At the r2SCAN level, Cu26 Rh1 (space group No. 225) shows a volumetric mass density of 9.35 g/cm³, a signed distance to the hull of all other phases (positive above) of -2 meV per atom, an E_coh of 3.95 eV/atom and an electronic density of states at the Fermi level N(EF) of 0.23 per eV per atom.

At the r2SCAN+rVV10 level, Au1 Br1 O2 Sr2(10-17) surface (space group No. 166) shows an E_surf of 0.67 J/m².

According to r2SCAN, Cu26 Mg1 (space group No. 225) has a magnetization M of 0.00 Bohr magnetons per atom.

According to r2SCAN+rVV10, AlB2-type HfB2 has an atomic volume of 9.8 A^3/atom. As measured, HfB2 (P6/mmm) has a volume of 9.90 Å³/atom (diffraction).

At the r2SCAN level, Cu26 Ta1 (space group No. 225) shows an atomic volume of 11.7 A^3/atom.

According to r2SCAN, Mg2 Sn2 Th1 (space group No. 123) has a volumetric mass density of 6.72 g/cm³, an E_coh of 3.52 eV/atom and an electronic density of states at the Fermi level N(EF) of 0.319 per eV per atom.

According to r2SCAN, against HSE06's band edges, As on the Se site (AsSe) in Cd1 Se4 Zn3 (space group No. 215) has an acceptor charge transition level referenced to the VBM of 0.79 eV and a distance of the deepest charge transition level from the closer band edge of 0.79 eV.

According to r2SCANh, Ga16PN15 (space group P3m1) has an atomic volume of 11.8 A^3/atom.

According to r2SCAN+rVV10, B6 Os8 Y3(001) surface (space group No. 69) has an E_surf of 2.91 J/m².

According to r2SCAN+rVV10, Al1 Zn3 (space group No. 139) has a K0 of 92 GPa.

According to r2SCAN+rVV10, Li1 Sn3(102) surface (space group No. 139) has a workfunction of 3.96 eV.

At the r2SCAN level, Au1 Sc2 (space group No. 62) shows a magnetization M of 0.00 Bohr magnetons per atom.

At the r2SCAN+rVV10 level, Ba2CuO2Cl (space group R-3m) shows an atomic volume of 24.6 A^3/atom. Measurements on it find a volume of 24.99 Å³/atom (diffraction).

At the r2SCAN level, Fe1 Si31 (space group No. 217) shows a magnetization M of 0.12 Bohr magnetons per atom.

According to r2SCAN, the (100) surface of MgO (space group Fm-3m) has an IP of 5.44 eV. Measurements on the (100) surface of MgO (Fm-3m) find an ionisation energy of 6.7 eV (rock-salt, (100) face).

At the r2SCAN level, In2 Ir1 Li1 (space group No. 225) shows an atomic volume of 17.0 A^3/atom. Measurements on it find a volume of 16.88 Å³/atom (diffraction).

According to r2SCAN, Co1 Mg26 O27(001) surface (space group No. 225) has an IP of 3.58 eV.

According to r2SCAN, Al1 Ir2 Lu2(001) surface (space group No. 71) has an E_surf of 1.39 J/m².

According to r2SCAN, Au2 Sc2 Sn1 (space group No. 127) has a formation energy from the elements of -0.81 eV/atom.

At the r2SCAN level, the (110) surface of ScAu2In (space group Fm-3m) shows an E_surf of 1.06 J/m².

At the PET-MAD, anharmonic (SCPH), on a structure that the potential relaxed and DFT didn't level, N2 O1 Zr2 (space group No. 12) (temperature: 300) shows a minimum static SCPH frequency in the supercell at room temperature with a machine-learning interatomic potential of 47 cm^-1, a SCPH static frequency of the lowest cell-doubling phonon at room temperature with an MLIP of 47 cm^-1, a lattice anharmonicity σ for thermal plus zero-point displacements at room temperature by SCPH with a machine-learning force field of 0.19, a vibrational free energy at room temperature from SCPH with a machine-learned potential of 45.1 meV per atom, a dynamical stabilization temperature (SCPH, machine-learned potential) of 0.0 K and an anharmonicity measure σ^A at room temperature without zero-point motion (SCPH, machine-learned potential) of 0.18.

At the r2SCAN+rVV10 level, Cu2 Hf1 Zn1(311) surface (space group No. 225) shows a workfunction of 4.34 eV.

At the r2SCAN level, Cr1 Mg26 O27(001) surface (space group No. 139) shows an IP of 1.72 eV.

At the r2SCAN level, Ce1 Ge2 Mg2(111) surface (space group No. 123) shows an E_surf of 0.93 J/m².